Crystal	Space group	System	Method	Remark	Result	lab value
Hg2Cu10Sb4S13	#121	-2% biaxial strain in the (001) plane	PBEsol	-	strain energy per atom 4.285 meV atom⁻¹; average in-plane stress (σ_xx + σ_yy)/2 (tensile > 0) -1.613 GPa	-
diamond cubic silicon	#227	-	LDA	-	V/N 20 Å³ per atom	volume = 20.02 Å³/atom (298 K, diffraction)
Mo2WTaS8	#25	-	PBE+D3(BJ)	-	maximum first-shell bond length around sulfur 2.448 angstrom	-
MnNaAs	#129	-	PBEsol	-	lattice parameter a 4.029 angstrom; c-axis length 7.032 angstrom; ρ 4.448 g cm⁻³; mean distance to the closest neighbouring atom 2.664 angstrom	a = 4.206, c = 7.077 Å (diffraction), density = 4.09 g/cm³ (Cu2Sb type, measured density)
PbSnSi4Ge6	#6	-	PET-OMat-S (machine-learned potential)	-	V/N 25 Å³ per atom	-
Zn2MgSe3	#44	-	PBEsol	-	bulk modulus B 58 GPa	-
SiGeO4	P21	-	HSE06@PBE	-	calculated smallest valence-to-conduction band gap at the same k-point 6.228 eV	-
Cd2Mg2SeTe3	#38	-	PBE	-	V/N 34 Å³ per atom	-
PdCoGe	#189	-	PBE	-	density of electronic states g(E) within roughly 0.2 eV on either side of the Fermi level 0.997 states/eV per atom; spin polarization near the Fermi level -55.02 %; maximum site-projected spin moment 0.789 μ_B	-
ZrPb3O5	#140	at 1.5 GPa	PBE0@PBE	-	calculated smallest valence-to-conduction band gap at the same k-point 3.318 eV	-
GeWS2Te2	#156	on the lattice of SnWS2Te2	LDA	-	calculated E_g 0.0 eV	-
SnSb2P2I2	#160	-	LDA	-	V/N 27 Å³ per atom	-
AgRbO	#139	-1% biaxial strain in the (001) plane	PBE	doubtful	orientationally averaged effective hole mass (harmonic average) 3.567 m₀	-
Hf4TiN5	I4/mmm	-	r2SCAN	-	ρ 12.36 g cm⁻³; mean distance to the closest neighbouring atom 2.202 angstrom; lattice parameter a 3.156 angstrom; c-axis length 22.45 angstrom; Ti-site bond length averaged over the 6 nearest neighbours 2.229 angstrom	-
Ga2InPAs2	#156	-3.6% uniaxial strain along [1-100]	GFN1-xTB (tight binding)	-	strain energy per atom 7.396 meV atom⁻¹; uniaxial stress σ (positive in tension) -2.716 GPa	-
CaSn	Cmcm	-	PET-OMat-S (machine-learned potential)	-	V/N 31 Å³ per atom	-
W2SSe3	#156	-0.5% uniaxial strain along [1-100]	PBE+D3(BJ)	-	calculated E_g 0.8 eV	-
MoW3Se4Te4	#156	-	LDA	-	calculated E_g 0.3 eV	-
MnCoTe	F-43m	-	LDA	-	lowest zone-center optical phonon frequency (negative if imaginary) 187.8 cm^-1	-
BiNbLi2O6	#148	+1.5% biaxial strain in the (0001) plane	PBE	-	orientationally averaged effective hole mass (harmonic average) 2.341 m₀; strain energy per atom 2.797 meV atom⁻¹; average in-plane stress (σ_xx + σ_yy)/2 (tensile > 0) 2.806 GPa	-
SbTe4	#124	+2.4% biaxial strain in the (001) plane, other dimensions held	PBEsol	doubtful	density of electronic states g(E) within roughly 0.2 eV on either side of the Fermi level 0.483 states/eV per atom; strain energy per atom 14.97 meV atom⁻¹	-
KSr2AsI2	P-6m2	on the lattice of RbSr2AsI2	PBE	-	calculated smallest valence-to-conduction band gap at the same k-point 0.858 eV	-
Sb4Se3S3	#31	-0.8% biaxial strain in the (010) plane	PBE+D3(BJ)	-	V/N 25 Å³ per atom	-
Ta2LuLaO8	#5	-	r2SCAN+rVV10	doubtful: it includes the strain energy of another functional's geometry	enthalpy of formation -3.6 eV per atom	-
VMoS4	-	isolated sheet, +0.8% uniaxial strain in its plane, at right angles to a shortest lattice vector	PBEsol	-	lattice parameter a 3.131 angstrom; b lattice parameter 5.489 angstrom; mean distance to the closest neighbouring atom 2.347 angstrom; thickness between the outermost atoms 3.044 angstrom; d_min(Mo–first shell) 2.384 angstrom; maximum first-shell bond length around molybdenum 2.385 angstrom	-
Ge2Bi2Se5	#164	-	HSE06@PBE	-	calculated smallest valence-to-conduction band gap at the same k-point 0.773 eV	-
NbTiSr2Se6	#164	-	LDA	-	enthalpy of formation -1.3 eV per atom	-
CuPt-ordered GaInAs2	-	-0.5% biaxial strain in the (0001) plane	PBE	-	strain component in the direction normal to (0001) 0.243 %	-
wurtzite-derived zinc silicon nitride	-	-0.75% uniaxial strain along [100]	PBEsol	-	V/N 10 Å³ per atom	-
Ni3PdGe2Si2	#6	+1% biaxial strain in the (001) plane	PBE	-	density of electronic states g(E) within roughly 0.2 eV on either side of the Fermi level 0.309 states/eV per atom; strain energy per atom 1.461 meV atom⁻¹; average in-plane stress (σ_xx + σ_yy)/2 (tensile > 0) 1.846 GPa	-
Sc3InGa2N6	Cm	+1.5% biaxial strain in the (001) plane, other dimensions held	MACE-MPA-0 (machine-learned potential)	-	strain energy per atom 6.366 meV atom⁻¹; average in-plane stress (σ_xx + σ_yy)/2 (tensile > 0) 5.880 GPa	-
NbZr2AlO8	#82	-2% uniaxial strain along [001]	r2SCAN	doubtful	orientationally averaged effective hole mass (harmonic average) 1.774 m₀	-